When ThB2O5 (P2_1/m, No. 11) is calculated with r2SCAN, the ΔEf is -3.00 eV/atom.
When Si3N2H6Br6 (P1, No. 1) is calculated with r2SCAN+D4, the ΔEf is -0.61 eV/atom.
We ran r2SCAN on intermetallic Re4CoOs2Ir (Amm2, No. 38) and found that its ΔEf is -0.11 eV/atom.
When the sodium copper nickel oxide Na5Cu2Ni3O10 (C2/m, No. 12) is calculated with r2SCAN+U, the ΔEf is -1.29 eV/atom.
We ran r2SCAN on the iron nickel silicide FeNiSi2 (P2_1, No. 4) and found that its ΔEf is -0.39 eV/atom.
When the magnesium cadmium tungsten nitride MgCdW3N6 (R3, No. 146) is calculated with PBE, the ΔEf is -0.30 eV/atom.
We ran PBE on ordered Cs0.75Na0.25Sn (Cmcm, No. 63) and found that its ΔEf is -0.26 eV/atom.
We ran PBE on the cesium iodide CsI (Amm2, No. 38) and found that its ΔEf is -1.42 eV/atom. As measured, CsI (Pm-3m) has a formation enthalpy of -346.6 kJ/mol (298.15 K, evaluated thermochemical data).
We ran r2SCAN+U on the lanthanum dysprosium iron oxide La3DyFe4O12 (Pm, No. 6) and found that its ΔEf is -2.85 eV/atom.
When intermetallic WMnAl4 (P6_422, No. 181) is calculated with r2SCAN, the ΔEf is -0.13 eV/atom.
We ran PBE on LiAsSe2 (Cc, No. 9) and found that its ΔEf is -0.56 eV/atom.
When RbXeF5 (Cm, No. 8) is calculated with r2SCAN, the ΔEf is -1.41 eV/atom.
We ran HSE06 on the sodium nickel fluoride Na2NiF6 (P321, No. 150) and found that its ΔEf is -2.27 eV/atom.
When BaZnO4H4 (P4bm, No. 100) is calculated with r2SCAN+rVV10, the ΔEf is -1.62 eV/atom.
We ran r2SCAN on WPt3 (I4/mmm) and found that its ΔEf is -0.25 eV/atom.
When the manganese silver oxide MnAg11O2 (P-3m1, No. 164) is calculated with r2SCAN, the ΔEf is -0.41 eV/atom.